{"formula": "tetragonal PtAl₂", "sg": "I4/mcm", "case": "(100) surface, t_film = 15.2 Å", "xc": "DFT-PBEsol", "remark": "doubtful: it includes the strain energy of another functional's geometry", "surface energy σ [J m⁻²]": 1.55}
{"formula": "monoclinic Al₄SiO₈", "sg": "C2/m", "case": "(001) surface, t_film = 14.8 Å", "xc": "DFT (LDA)", "conduction band minimum below the vacuum level [eV]": 4.44}
{"formula": "Al2InGa3Sb6", "sg": "P31m", "case": "(10-10) surface, 13.1 Å film", "xc": "DFT-HSE06", "calculated bandgap [eV]": 1.27}
{"formula": "monoclinic ordered SnS₁.₂₅Se₀.₇₅", "sg": "Cm", "case": "neutral sulfur vacancy (V_{S}) (site 1 of 4), 24 atoms per supercell, pure elements as reference", "xc": "DFT-PBEsol", "ΔEf [eV]": 1.54}
{"formula": "tetragonal Nb₅Sb₄", "sg": "I4/m", "case": "(001) surface, t_film = 3.6 Å", "xc": "DFT-PBEsol", "work function Φ [eV]": 4.29}
{"formula": "Ru3Pt", "sg": "Pm-3m", "case": "(111) surface, 8.8 Å film", "xc": "DFT-PBE", "remark": "doubtful: it includes the strain energy of another functional's geometry", "surface energy σ [J m⁻²]": 2.21}
{"formula": "ZrVS₄", "case": "free-standing 2D crystal", "xc": "HSEsol", "net spin moment [μB/atom]": 0.17}
{"formula": "trigonal TiTa₂", "sg": "P-3m1", "case": "(0001) surface, t_film = 14.1 Å", "xc": "DFT-PBEsol", "density of states within about 0.2 eV of the Fermi energy [states/eV per atom]": 1.666}
{"formula": "ZnTe", "case": "(110) surface, t_film = 4.4 Å", "xc": "DFT-HSE06", "conduction band minimum below the vacuum level [eV]": 2.76, "lab value": "ZnTe (zincblende, F-43m): electron affinity 3.53 eV (300 K)"}
{"formula": "tetragonal WSi₂", "sg": "I4/mmm", "case": "neutral silicon antisite on the tungsten site (Si_{W}), calculated in a cell of 27 atoms", "xc": "DFT-PBE", "density of states within about 0.4 eV of the Fermi energy [states/eV per atom]": 0.221}
{"formula": "Al2MgO4 spinel", "sg": "Fd-3m", "xc": "rigid-ion Morse (force field)", "average volume per atom [Å3/atom]": 9.4, "lab value": "volume 9.42 Å³/atom (diffraction)"}
{"formula": "TaNbPdS6", "case": "sheet", "xc": "DFT-PBEsol", "calculated bandgap [eV]": 0.00}